Computed values

## ordered FeGa$_{0.5}$Al$_{0.5}$ (space group Pmmm, no. 47)
r2SCAN meta-GGA results
formation energy: -0.13 eV per atom

## LiMnO2 (space group C2/c)
r²SCAN+U results
largest atomic moment: 3.31 μB
magnetisation: 0.00 T
lead of parallel spins over the best other order: -25 meV per magnetic atom
measured: LiMnO2 (Pmmn): ordered moment 3.69 μB (for Mn, at 11 K, by neutron diffraction, on a powder)

## Ba2Ta4Se3S5 (space group Pm)
r²SCAN+rVV10 results
magnetic moment: 0.00 μB per atom

## Sc4Si3 (space group P-31m)
r2SCAN meta-GGA results
volume: 19.0 Å³ per atom

## Fr2SbH (space group I4mm)
the RPA on the volume (on r²SCAN's orbitals) results
volume by the RPA: 48.35 Å³ per atom

## LaSi (lanthanum monosilicide) (space group Cmcm, no. 63)
r2SCAN meta-GGA results
remark: the magnetic order is undecided
largest atomic moment: 0.07 μB
magnetisation: 0.03 T
size of the spin polarisation at Fermi level: 19 %

## Os$_3$Ru$_6$Ti$_7$Sb$_4$ (space group R$\bar{3}$m, no. 166)
r2SCAN meta-GGA results
shear modulus: 105 GPa
Young's modulus: 270 GPa

## HfMnBi$_2$S$_6$ (space group P2$_1$/c, no. 14)
r²SCAN+rVV10 results
formation energy: -0.96 eV per atom

## Be$_4$Si$_2$BPN$_8$ (space group P1, no. 1)
r2SCAN meta-GGA results
formation energy: -1.26 eV per atom

## RuTc$_5$Sb (space group Cmce, no. 64)
r2SCAN meta-GGA results
volume: 16.4 Å³ per atom

## GeMoSe$_5$ (space group Immm, no. 71)
r²SCAN+rVV10 results
largest atomic moment: 0.71 μB
magnetisation: 0.00 T
lead of parallel spins over the best other order: -10 meV per magnetic atom

## MnOF (space group Pmn2$_1$, no. 31)
r²SCAN+U results
magnetic moment: 1.33 μB per atom

## CuMnSbO4 (space group P2/m)
r²SCAN+U results
density: 5.04 g/cm³

## ZrCuBa$_2$N$_3$ (space group Cmce, no. 64)
r2SCAN meta-GGA results
magnetic moment: 0.00 μB per atom

## Al$_8$Cr$_2$Mo (space group C2/m, no. 12)
r2SCAN meta-GGA results
shear modulus: 61.6 GPa
Young's modulus: 156 GPa

## TeO (tellurium monoxide) (space group P1, no. 1)
r²SCAN+rVV10 results
volume: 21.3 Å³ per atom